First-principles data

PET-OMat-S (machine-learned potential) predicts that FeCo2Au4 (R-3m) (remark: without LO-TO splitting) has an ω_max(Γ) of 215 cm-1.
MACE-MPA-0 (machine-learned potential) gives Ti4Rh5Ni (P4/mmm) (remark: without LO-TO splitting) an ω_max(Γ) of 265 cm-1.
PBE+D3(BJ) gives ordered InSe0.5S0.5 (P-3m1) (-3% (0001) biaxial strain) (remark: without LO-TO splitting) an ω_max(Γ) of 293 cm-1.
PET-OMat-S (machine-learned potential) predicts that Sr2CuCrO4 (P4/mmm) (remark: not the ground state; without LO-TO splitting) has an ω_max(Γ) of 553 cm-1.
DFT-r2SCAN predicts that LiMgAuSn (F-43m) (remark: without LO-TO splitting) has an ω_max(Γ) of 302 cm-1.
DFT-PBE predicts that zircon (ZrSiO4) (-4.5% strain along [110], no Poisson relaxation) (remark: without LO-TO splitting) has an ω_max(Γ) of 1025 cm-1. When unstrained ZrSiO4 (zircon, tetragonal, I41/amd) is measured, the highest zone-centre phonon is 1008 cm⁻¹ (Raman spectroscopy).
DFT-PBE predicts that a sheet of MoReS4 (+1.6% biaxial strain in its plane) (remark: without LO-TO splitting) has an ω_max(Γ) of 411 cm-1.
PET-OMat-S (machine-learned potential) predicts that BaAl2HfO6 (R3) (remark: without LO-TO splitting) has an ω_max(Γ) of 679 cm-1.
PET-OMat-S (machine-learned potential) gives ThPb2 (P4/nmm) (remark: without LO-TO splitting) an ω_max(Γ) of 110 cm-1.
DFT-PBE gives aluminum nitride (AlN) (P6_3/mmc) (+1.5% strain along [11-20], no Poisson relaxation) (remark: without LO-TO splitting) an ω_max(Γ) of 771 cm-1. Experiment gives AlN (F-43m) a highest zone-centre phonon of 646 cm⁻¹ (film, infrared spectroscopic ellipsometry).
GFN1-xTB (tight binding) gives InGa4AlN6 (Cm) (remark: without LO-TO splitting) an ω_max(Γ) of 503 cm-1.
DFT-PBE gives lanthanum lutetium oxide (LaLuO3) (P3m1) (-1.6% (0001) biaxial strain) (remark: without LO-TO splitting) an ω_max(Γ) of 509 cm-1.
DFT-PBE gives CsCl-type rubidium bromide (Pm-3m) (uniaxial [110] strain of +2.25%) (remark: without LO-TO splitting) an ω_max(Γ) of 68 cm-1. Experimentally, RbBr (Fm-3m) has a highest zone-centre phonon of 88 cm⁻¹ (film, far-infrared transmission).
DFT (LDA) predicts that AuGa2 (Fm-3m) (remark: without LO-TO splitting) has an ω_max(Γ) of 157 cm-1.
rigid-ion Morse (force field) predicts that BaSr2Ti3O9 (P-3m1) (remark: without LO-TO splitting) has an ω_max(Γ) of 788 cm-1.
PET-OMat-S (machine-learned potential) gives MnFeNi2 (Pmmm) (remark: without LO-TO splitting) an ω_max(Γ) of 275 cm-1.
DFT-PBEsol gives FeSi-type cobalt monosilicide (+0.8% (111) biaxial strain) (remark: without LO-TO splitting) an ω_max(Γ) of 438 cm-1. In the lab, unstrained CoSi (P213) shows a highest zone-centre phonon of 420 cm⁻¹ (single crystal, infrared reflectivity).
DFT-PBE gives cubic strontium hafnate (Pm-3m) (under an applied pressure of 8 GPa) (remark: without LO-TO splitting) an ω_max(Γ) of 629 cm-1.
DFT-PBEsol predicts that Li3Ag (Fm-3m) (under biaxial strain of +2.4% in the (001) plane, other dimensions fixed) (remark: without LO-TO splitting) has an ω_max(Γ) of 352 cm-1.
SevenNet-l3i5 (machine-learned potential) gives NaCuTaNbO6 (R3) (remark: without LO-TO splitting) an ω_max(Γ) of 847 cm-1.
PET-OMat-S (machine-learned potential) gives Co2Cu (I4/mcm) (remark: without LO-TO splitting) an ω_max(Γ) of 398 cm-1.
DFT-PBE predicts that La3PbN (Pm-3m) (under an applied pressure of 1 GPa) (remark: without LO-TO splitting) has an ω_max(Γ) of 306 cm-1.
vdW-DF-cx gives ZnSnO2 (P4mm) (remark: without LO-TO splitting) an ω_max(Γ) of 516 cm-1.
MACE-MPA-0 (machine-learned potential) predicts that Sb2SC (P6_3/mmc) (remark: without LO-TO splitting) has an ω_max(Γ) of 185 cm-1.
MACE-MPA-0 (machine-learned potential) gives ordered Al1.5Ga0.5Se3 (R3) (remark: without LO-TO splitting) an ω_max(Γ) of 292 cm-1.
optB88-vdW predicts that 2H-tungsten disulfide (remark: without LO-TO splitting) has an ω_max(Γ) of 431 cm-1. When it is measured, the highest zone-centre phonon is 438.3 cm⁻¹ (powder, 300 K, infrared reflectance).
r2SCAN+D3(BJ)-ATM gives ordered Ga0.25Al0.75As (Amm2) (uniaxial [100] strain of +1.5%) (remark: without LO-TO splitting) an ω_max(Γ) of 387 cm-1.
PET-OMat-S (machine-learned potential) gives Cs6CuZnCl10 (I-42m) (remark: without LO-TO splitting) an ω_max(Γ) of 276 cm-1.
PET-MAD-S 1.6 (machine-learned potential) gives Sn2WSiO8 (R3m) (remark: without LO-TO splitting) an ω_max(Γ) of 1100 cm-1.
PET-OMAD-S (machine-learned potential) gives rhombohedral potassium niobate (remark: without LO-TO splitting) an ω_max(Γ) of 554 cm-1. Measurements on it find a highest zone-centre phonon of 600 cm⁻¹ (A1(TO) frequency).
PET-MAD-S 1.6 (machine-learned potential) gives Zn3InAlO6 (R3m) (remark: without LO-TO splitting) an ω_max(Γ) of 716 cm-1.
SevenNet-l3i5 (machine-learned potential) gives Ca2LaNbO6 (Fm-3m) (remark: without LO-TO splitting) an ω_max(Γ) of 826 cm-1.